DFT results

At the HSEsol level, In5Al3P4Sb4 in R3m (+0.8% biaxial strain in the (0001) plane) shows a volume of 28 Å³ per atom.

At the WC level, SnPbMg2Se2Te2 in P3m1, No. 156 ((0001) biaxial strain, ε = -1%) shows a volume of 31 Å³ per atom.

At the PET-MAD-S 1.6+D3(BJ) (machine-learned potential) level, C6H4Br2O2S in Pc (-1% biaxial strain in the (001) plane) shows a volume of 13 Å³ per atom.

According to DFT-PBEsol, CuNbSe3 in R-3, No. 148 has a volume of 20 Å³ per atom.

In the lab, I (Cmce) at ambient pressure shows a volume of 41.15 Å³/atom (100 K, diffraction). At the HSE06+D3(BJ) level, iodine in I4/mmm, No. 139 (at 6 gigapascals) shows a volume of 29 Å³ per atom.

When PtP2 (Pa-3) is measured, the volume is 15.40 Å³/atom (diffraction). According to SevenNet-0 (machine-learned potential), pyrite platinum diphosphide has a volume of 16 Å³ per atom.

At the DFT-r2SCAN level, RuPtCuAl6 in P4mm, No. 99 shows a volume of 17 Å³ per atom.

At the DFT-PBEsol level, wolframite-type scandium tantalate (-1.2% strain applied along the [010] axis) shows a volume of 12 Å³ per atom.

According to DFT (LDA), LiCuPb2Cl6 in R3, No. 146 (remark: doubtful: it relaxed to a cell whose proportions differ from the given one's by over 8%) has a volume of 23 Å³ per atom.

Experimentally, C14H4S12 (P-1) at ambient pressure has a volume of 15.67 Å³/atom (292 K, diffraction). At the r²SCAN+rVV10 level, C14H4S12 in P-1, No. 2 (at 6 gigapascals) shows a volume of 12 Å³ per atom.

At the MACE-MPA-0 (machine-learned potential) level, Ca2PdAu3In2 in P3m1 (+2% biaxial strain in the (0001) plane) shows a volume of 23 Å³ per atom.

According to MACE-MPA-0 (machine-learned potential), NaCa3Ta2O9 in P-3m1 has a volume of 14 Å³ per atom.

At the PET-OMat-S (machine-learned potential) level, Ni3Au4 in I4/mmm, No. 139 (+1.2% strain applied along the [100] axis) shows a volume of 15 Å³ per atom.

As measured, C7H6Cl4N2O2 (Cc) at ambient pressure has a volume of 13.28 Å³/atom (295 K, diffraction). According to PET-OMat-S+D3(BJ) (machine-learned potential), C7H6Cl4N2O2 in Cc (at 2 GPa) has a volume of 12 Å³ per atom.

According to vdW-DF-cx, Na2LiFeH6 in P-3m1, No. 164 (ferromagnetic alignment) has a volume of 11 Å³ per atom.

At the SevenNet-0 (machine-learned potential) level, Ca2LuRuO6 in C2/m, No. 12 shows a volume of 13 Å³ per atom.